First-principles data

formula	space group	method	volume [Å³ per atom]	experiment
tetragonal LaRu₂Ga₂	I4/mmm	DFT (r2SCAN)	18.8	-
rhombohedral Ni₂Fe₃W(PO₄)₆	R3	r2SCAN+U	12.1	-
cubic Nb₆GaGe	Pm-3	DFT (r2SCAN)	17.1	-
tetragonal MnNiPd₁₄	P4/mmm	DFT (r2SCAN)	14.7	-
rhombohedral K₂CaHgBr₆	R3	r2SCAN+rVV10	33.0	-
tetragonal NiCu₅In₂	P4/mmm	DFT (r2SCAN)	13.6	-
rhombohedral Sc₂CuAl₃	R-3m	DFT (r2SCAN)	17.0	-
tetragonal ZrNiPdAl₅	I4mm	DFT (r2SCAN)	15.2	-
monoclinic C₁₂H₁₆Cl₃N₈Ru	C2/c	r2SCAN+rVV10	10.6	-
Cu2MoS4	P-42m	r2SCAN+rVV10	21.2	-
orthorhombic InBF₄	Pmn2₁	DFT (r2SCAN)	16.9	InBF4 (Pnma): volume = 16.09 Å³/atom (diffraction)
orthorhombic HgCdS₂	Pnma	r2SCAN+rVV10	24.1	-
orthorhombic Na₂Ca₂(CO₃)₃	Amm2	DFT (r2SCAN)	12.0	volume = 12.26 Å³/atom (293 K, diffraction)
triclinic C₂₀H₂₂Br₂N₂O₂	P-1	r2SCAN+rVV10	9.7	volume = 10.10 Å³/atom (113 K, diffraction)
monoclinic AsPSe₄	C2/c	r2SCAN+rVV10	29.5	-
monoclinic Cs₂K(CO₃)₂	C2/m	DFT (r2SCAN)	18.1	-
PbCd4O5	I4/m	DFT (r2SCAN)	13.9	-
Y2Pt2Ga	C2/c	DFT (r2SCAN)	20.5	-
K2LiTiAs2	Ibam	r2SCAN+rVV10	25.2	-
Cu2SiS3	Fdd2	DFT (r2SCAN)	17.4	-
ScRh3Ga2	P-3m1	DFT (r2SCAN)	14.4	-
orthorhombic Y₅Al₂Sb₂	Cmce	r2SCAN+rVV10	27.3	-
tetragonal Sr₂CuPoO₆	I4/m	DFT (r2SCAN)	13.2	-
monoclinic CsRb(NO₃)₂	C2/c	DFT (r2SCAN)	19.9	-
orthorhombic RbNa₂AgBr₄	Cmcm	r2SCAN+rVV10	29.5	-
hexagonal CaNi₃Zn₂	P6/mmm	DFT (r2SCAN)	14.5	-
orthorhombic TlMnScSe₃	Cmcm	r2SCAN+rVV10	24.8	-
monoclinic Pt₅Sb₂	C2/c	DFT (r2SCAN)	18.6	-
orthorhombic LaCeSe₂S	Cmcm	r2SCAN+rVV10	28.0	-
orthorhombic BaNd₂S₄	Pnma	r2SCAN+rVV10	26.7	-
tetragonal PuPd₅Al₂	I4/mmm	DFT (r2SCAN)	16.1	-
triclinic AgBr₄Cl	P-1	r2SCAN+rVV10	29.2	-